First-principles data

With WC, we obtain for BaCaS2 (R-3m) (+0.8% biaxial strain in the (0001) plane) (remark: without LO-TO splitting) a highest phonon wavenumber at q = 0 (without LO–TO splitting) of 241 1/cm.

Calculations on NbTiMo4 (No. 65) with r2SCAN (remark: without LO-TO splitting) yield a highest phonon wavenumber at q = 0 (without LO–TO splitting) of 266 1/cm.

With PBEsol, we obtain for Sc2AuAl (No. 123) (remark: without LO-TO splitting) a highest phonon wavenumber at q = 0 (without LO–TO splitting) of 268 1/cm.

Calculations on CuGaO2 (No. 122) with PET-OMAD-S (machine-learned potential) (remark: without LO-TO splitting) yield a highest phonon wavenumber at q = 0 (without LO–TO splitting) of 637 1/cm. As measured, CuGaO2 (rhombohedral delafossite, R-3m) has a highest zone-centre phonon of 729 cm⁻¹ (Raman spectroscopy).

Calculations on CaYIr4 (F-43m) with PET-OMat-S (machine-learned potential) (remark: without LO-TO splitting) yield a highest phonon wavenumber at q = 0 (without LO–TO splitting) of 221 1/cm.

With PET-OMat-S+D3(BJ) (machine-learned potential), we obtain for CdGePAs (I212121) (remark: without LO-TO splitting) a highest phonon wavenumber at q = 0 (without LO–TO splitting) of 355 1/cm.

With PBEsol, we obtain for TlAt (No. 225) (remark: without LO-TO splitting) a highest phonon wavenumber at q = 0 (without LO–TO splitting) of 48 1/cm.

With r2SCAN, we obtain for Cs2Ga2As2O (C2/m) (+6.75% shear strain between [100] and [010]) (remark: without LO-TO splitting) a highest phonon wavenumber at q = 0 (without LO–TO splitting) of 638 1/cm.

Calculations on PbZn4Se5 (No. 44) with PBEsol (remark: without LO-TO splitting) yield a highest phonon wavenumber at q = 0 (without LO–TO splitting) of 222 1/cm.

Calculations on LuGa2N3 (Imm2) with SevenNet-0+D3(BJ) (machine-learned potential) (remark: without LO-TO splitting) yield a highest phonon wavenumber at q = 0 (without LO–TO splitting) of 610 1/cm.

With PBEsol, we obtain for YZrIr2Al (I-4m2) (+1.2% uniaxial strain along [001]) (remark: without LO-TO splitting) a highest phonon wavenumber at q = 0 (without LO–TO splitting) of 343 1/cm.

Calculations on InGaBAlP4 (No. 6) (uniaxial strain ε = -3.6% along [001]) with GFN1-xTB (tight binding) (remark: without LO-TO splitting) yield a highest phonon wavenumber at q = 0 (without LO–TO splitting) of 558 1/cm.